DFT results

crystal, symmetry, case, experiment, functional, remark, result
Li2TaSbO6, R3, at 9 GPa, -, SCAN, -, calculated band gap 3.7 eV
L12 PdFe3, Pm-3m, -, -, DFT-PBEsol, -, lowest optical phonon at the zone centre (negative if imaginary) 148.3 cm⁻¹
trigonal Sr₂H₃I, P3̄m1, "+2% strain along [11̄00], no Poisson relaxation", -, DFT-PBE, -, "hole mass (harmonic mean over directions) 0.339 m_e; energy relative to the unstrained cell 1.383 meV/atom; uniaxial stress, positive in tension 1.168 GPa"
rhombohedral MgCd₂ZnO₄, R3m, -, -, DFT-PBEsol, -, volume 14 Å³/atom
CdGaAlSe4, I-4, -, -, r2SCAN+D4, -, mean electron effective mass 0.19 m_e
cubic Mn₂AlTaO₆, Fm3̄m, at the lattice parameters of Mg₂AlTaO₆, -, DFT-PBEsol, -, mean electron effective mass 0.27 m_e
trigonal InGaN₂, P3m1, (101̄0)-plane biaxial strain: +1%, -, DFT-PBE, -, lattice constant c 5.617 Å; density 6.266 g/cm³; mean distance to the nearest neighbour 2.024 Å; shortest distance from Ga to its first shell of neighbours 1.957 Å; longest distance from Ga to its first shell of neighbours 2.063 Å; strain normal to the (10-10) plane -0.726 %
rhombohedral MgGeN₂, R3m, -, -, PET-OMAD-S (machine-learned potential), -, formation energy -0.5 eV/atom
orthorhombic Ba₄SnZr₅O₁₅, Cmmm, -, -, AM05, -, calculated smallest direct gap 3.108 eV
rhombohedral CuIn, R3̄m, pressurized to 10 GPa, -, DFT (LDA), -, density of states within about 0.2 eV of the Fermi level 0.328 states/eV per atom; mean Fermi velocity 12.15 10⁵ m/s
alpha-cristobalite SiO2, P41212, -1% uniaxial strain along [001], -, SevenNet-0 (machine-learned potential), -, "energy relative to the unstrained cell 0.198 meV/atom; uniaxial stress, positive in tension -0.409 GPa"
Zn2SeTe, P3m1, -, -, DFT-PBE, -, longitudinal speed of sound in a polycrystal 3.913 km/s; transverse speed of sound in a polycrystal 2.122 km/s; elastic Debye temperature 236.8 K
monoclinic NbMo₃O₈, C2/m, -, -, DFT-PBEsol, -, lowest optical phonon at the zone centre (negative if imaginary) -378.8 cm⁻¹
LuAl3O6, R3, -, -, SevenNet-l3i5 (machine-learned potential), -, bulk modulus 191 GPa
tetragonal NaLaHf₂O₆, P4/mmm, -, -, DFT-r2SCAN, -, mean electron effective mass 0.84 m_e
TiVO4, Cmmm, -, -, DFT-PBE, -, formation energy -2.6 eV/atom
tetragonal PbHfO₂S, P4/mmm, -, -, DFT-PBE, -, calculated band gap 1.5 eV
rhombohedral InGaO₃, R3c, uniaxial strain ∥ [0001]: +3%, -, DFT-PBEsol, -, "energy relative to the unstrained cell 5.871 meV/atom; uniaxial stress, positive in tension 5.737 GPa"
orthorhombic W₃Mo₅N₈, Pmm2, "ordering with Pmm2 symmetry, 56% of pairs unlike", -, DFT (LDA), without LO-TO splitting, highest zone-center phonon frequency 625 cm-1
C15 Au₂Na, -, -, volume 20.16 Å³/atom (diffraction), DFT-r2SCAN, -, volume 20 Å³/atom
InGa5N6, Cm, -1% biaxial strain in the (001) plane, -, SevenNet-l3i5 (machine-learned potential), -, "energy relative to the unstrained cell 2.235 meV/atom; mean in-plane stress, positive in tension -2.913 GPa"
rhombohedral CaCdC₂O₆, R3̄, -, -, GW (G₀W₀@PBEsol), -, calculated band gap 6.0 eV
orthorhombic LiFeNO₄, Pnma, -, -, DFT-PBEsol, not the ground state, largest spin moment on one atom 3.288 μB
tetragonal IrCo₂Cu₂Al₁₀, P4mm, (001)-plane biaxial strain: +2%, -, DFT-PBEsol, doubtful, "mean in-plane stress, positive in tension 3.945 GPa"